First-principles data

Formula; Space group; System; Theory; Remark; Result; experimental value
strontium magnesium oxide (SrMgO₂); P4/mmm, #123; -; MS-B86bl; -; average electron effective mass 0.28 m₀; -
magnesium cadmium oxide (MgCdO₂); I4̄2d, #122; -; PBEsol; -; K0 113 GPa; -
magnesium cadmium zinc telluride (Mg₂CdZnTe₄); Cm, #8; -; PBEsol; -; "average electronic part of the relative permittivity 7.009; directionally averaged long-wavelength refractive index 2.647"; -
Co2FeAl; Fm-3m; -2% biaxial strain in the (001) plane; r2SCAN+rVV10; -; magnetic moment per atom 1.25 μB/atom; unstrained Co2FeAl (L2_1 Heusler, partly disordered, Fm-3m): saturation moment per atom = 1.323 μB (SQUID magnetometry)
Hg₂Mn₂S₃Te; Pm, #6; cell parameters taken from Pb₂Mn₂S₃Te; HSEsol; -; calculated bandgap 0.72 eV; -
Hf₂GeS₄Se₂; Cm, #8; under uniaxial strain of -0.5% in the [010] direction; rVV10; doubtful: the gap is so narrow that the bands may be crossed or inverted; calculated direct band gap 0.376 eV; -
Ca2AgIn; Fm-3m; -; HSE12s; -; volume per atom 27.9 Å³/atom; -
lithium aluminum gallium iodide (Li₂AlGaI₈); C2, #5; under uniaxial strain of -1.5% in the [001] direction; DD-PBE0; -; calculated bandgap 4.86 eV; -
ScAlN2; P3m1; -1.5% uniaxial strain along [11-20]; r²SCAN; -; "lowest zone-centre optic mode frequency (negative when imaginary) 203.3 cm^-1; orientation-averaged phonon thermal conductivity at 300 K 73.53 W/m·K; κL (⊥ c, 300 K) 81.60 W/m·K; lattice thermal conductivity in the c direction at 300 K 57.37 W/m·K; isotropic average of the lattice thermal conductivity tensor at 300 K in the absence of isotopic disorder 73.56 W/m·K"; -
HgZn5S6; C222; -; PET-MAD-S 1.6 (machine-learned potential); without LO-TO splitting; maximum zone-center phonon frequency (no LO-TO splitting) 323 cm^-1; -
indium cobalt nickel antimonide (In₂CoNiSb₂); R3m, #160; (101̄0)-plane biaxial strain: -0.5%; HSE06; -; "density of states within about 0.2 eV of the Fermi energy 0.223 states/eV per atom; E_strain 0.423 meV per atom; average in-plane stress (tensile positive) -0.716 GPa"; -
RbClF₂; R3̄m, #166; -; r2SCAN+D4; -; calculated direct band gap 4.098 eV; -
intermetallic ScHf₄Ti; Amm2, #38; (100)-plane biaxial strain: -1.2%; PBEsol; -; lowest zone-centre optic mode frequency (negative when imaginary) 86.73 cm^-1; -
η-Mn₃N₂; I4/mmm, #139; under uniaxial strain of -0.8% in the [001] direction; PBEsol; -; volume per atom 9.1 Å³/atom; -
BaSrAg2As2; P-3m1; -; TASK; -; average electron effective mass 0.07 m₀; -
1T-HfSe₂; P3̄m1, #164; under uniaxial strain of -2.4% in the [112̄0] direction; HLE17; -; calculated bandgap 0.60 eV; unstrained HfSe2 (P-3m1): band gap = 1.1 eV
K2TlTaSe4; I-42m; -3.6% biaxial strain in the (001) plane, other dimensions held; r2SCAN+D3(BJ)+SOC; -; "E_strain 13.67 meV per atom; average in-plane stress (tensile positive) -2.155 GPa"; -
Rb2MnCl4Br2; I4/mmm; -; HSE06; -; volume per atom 30.2 Å³/atom; -
intermetallic Fe₃CoSn₈; P422, #89; -; BEEF-vdW; not the ground state; magnetic moment per atom 0.50 μB/atom; -
Ca6Se4S; C2; -; r²SCAN; doubtful; hole effective mass (harmonic mean over directions) 2.160 m₀; -
GeSbTe₃; R3m, #160; under uniaxial strain of -2.4% in the [11̄00] direction, other dimensions fixed; r2SCAN+rVV10; -; "density of states within about 0.2 eV of the Fermi energy 0.421 states/eV per atom; E_strain 4.184 meV per atom; applied uniaxial stress (σ > 0 for tension) -1.874 GPa"; -
barium copper oxide (Ba₂Cu₂O₃); C2/m, #12; -; PBEsol; -; average electron effective mass 0.87 m₀; -
chalcopyrite-type CuPN₂; -; (110)-plane biaxial strain: -0.8%; LDA; -; "E_strain 1.747 meV per atom; average in-plane stress (tensile positive) -3.792 GPa"; -
NaBaTeF; P4/nmm, #129; -; PET-MAD-S 1.6 (machine-learned potential); -; ΔEf -2.56 eV atom⁻¹; -
Sr2ZnO3; Pnma; -; r2SCAN+D3(BJ); -; hole effective mass (harmonic mean over directions) 1.249 m₀; -
RbAgCaH4; I4mm; -; HSE06; -; calculated bandgap 2.62 eV; -
ZrSn₂S₅Se; P3m1, #156; (0001)-plane biaxial strain: +1.6%; HSE06+D3(BJ); -; calculated bandgap 1.51 eV; -
Ti₃GeN₄O₂; P1, #1; -; r²SCAN; -; calculated bandgap 2.65 eV; -
Ti₂SSeTe₂; R3m, #160; -; r2SCAN+rVV10; -; hole effective mass (harmonic mean over directions) 1.290 m₀; -
Ga4N3As; P3m1; +3% biaxial strain in the (10-10) plane, other dimensions held; HSE06; -; calculated bandgap 0.00 eV; -
hafnium niobium indium carbide (HfNbInC); P3̄m1, #164; -; PBEsol; -; volume per atom 16.3 Å³/atom; -
Li2NiO2; Immm; -; r²SCAN; -; "lowest zone-centre optic mode frequency (negative when imaginary) 281.8 cm^-1; orientation-averaged phonon thermal conductivity at 300 K 33.16 W/m·K; isotropic average of the lattice thermal conductivity tensor at 300 K in the absence of isotopic disorder 34.55 W/m·K"; -